DFT results

DFT-r2SCAN run on zinc-blende Si₀.₅Ge₀.₅ [F4̄3m] (remark: without LO-TO splitting) finished: highest zone-center phonon = 415 cm⁻¹; vs observed: Si0.5Ge0.5 (diamond-type random alloy, Fd-3m): highest zone-centre phonon = 490 cm⁻¹ (film, 300 K, Raman scattering)
PET-MAD-S 1.6 (machine-learned potential) run on GaAlNP [Cm], -3% biaxial strain in the (010) plane finished: volume = 14.4 Å³ per atom
DFT-PBE run on BaTi2HfO6 [P4/mmm] finished: density = 6.951 g/cm³, mean distance to the nearest neighbour = 2.088 Å, lattice constant a = 3.956 Å, lattice constant c = 7.746 Å, mean distance from the Ba site to its 12 nearest neighbours = 2.930 Å
DFT-PBE run on ordered Hf₀.₅Zr₀.₅Se₂ [R3̄m], +1% (0001) biaxial strain (remark: doubtful: it includes the strain energy of another functional's geometry) finished: energy relative to the unstrained cell = -5.016 meV/atom
DFT-PBEsol run on Cd₃P₂ [P3̄m1] (remark: without LO-TO splitting) finished: highest zone-center phonon = 236 cm⁻¹
revPBE+D3(BJ) run on In4SeS3 [P-6m2] (remark: doubtful: it includes the strain energy of another functional's geometry) finished: formation energy = -0.56 eV per atom
rev-vdW-DF2 run on ordered PbS₀.₂₅Se₀.₇₅ [Pmm2] finished: volume = 28.7 Å³ per atom
HSEsol run on Sn₂Ge₂SeSTe₂ [Pm], +1.5% (001) biaxial strain (remark: doubtful: the step to a band edge, which was taken from another method's bands, may not hold here) finished: theoretical smallest direct gap = 0.634 eV
DFT-r2SCAN run on SnSi2GeO8 [C2] finished: electron effective mass = 0.59 electron masses
Stillinger-Weber (force field) run on CdHgZn₂S₄ [P3m1], -2% (0001) biaxial strain finished: volume = 21.7 Å³ per atom
HSEsol run on Hf₂ZrS₅Se [P3m1] finished: theoretical band gap = 1.03 eV
MACE-MPA-0 (machine-learned potential) run on SnZr₂GeO₈ [P4̄m2] finished: formation energy = -2.48 eV per atom
DFT-PBEsol run on Ag₂MgGeS₄ [Aem2] finished: formation energy = -0.54 eV per atom
DFT-PBE run on Pt3Cd3In2 [Pmm2], -1.5% uniaxial strain along [010] finished: density of states within about 0.2 eV of the Fermi level = 0.418 states/eV per atom, energy relative to the unstrained cell = 0.717 meV/atom, uniaxial stress, positive in tension = -0.599 GPa
EAM (force field) run on MoSi2-type Au2Al [I4/mmm], at 8 GPa (remark: without LO-TO splitting) finished: highest zone-center phonon = 249 cm⁻¹
PET-OMAD-S (machine-learned potential) run on MoCu [P4/mmm] finished: volume = 13.4 Å³ per atom
MACE-MPA-0 (machine-learned potential) run on Ca₂H₃NO₆ [P6̄2m] finished: formation energy = -1.71 eV per atom
HSE06@PBE run on GaI₃O₉ [P6₃] finished: theoretical band gap = 4.67 eV; vs observed: band gap = 3.94 eV (powder, optical measurement)
rev-vdW-DF2 run on InFeNP [Pmm2], +1.5% (001) biaxial strain finished: density of states within about 0.2 eV of the Fermi level = 0.550 states/eV per atom, mean Fermi velocity = 3.570 10⁵ m/s
SevenNet-0 (machine-learned potential) run on Pb₅CdSe₆ [C2/m] finished: shear modulus (Hill average) = 19.24 GPa, Young's modulus (Hill average) = 50.10 GPa, Poisson's ratio (Hill average) = 0.302, longitudinal speed of sound in a polycrystal = 2.959 km/s, transverse speed of sound in a polycrystal = 1.575 km/s, elastic Debye temperature = 170.6 K
DFT (LDA) run on rutile SnO2 [P42/mnm], +3% biaxial strain in the (001) plane finished: strain normal to the (001) plane = -1.913 %
rev-vdW-DF2 run on WZr₃SeTe₇ [Pm] finished: density of states within about 0.4 eV of the Fermi level = 0.561 states/eV per atom
PET-OMat-S (machine-learned potential) run on VRuSi [F4̄3m] (remark: without LO-TO splitting) finished: highest zone-center phonon = 274 cm⁻¹
DFT-HSE06 run on HfSnO₄ [Cmmm], -1% (001) biaxial strain finished: theoretical smallest direct gap = 4.178 eV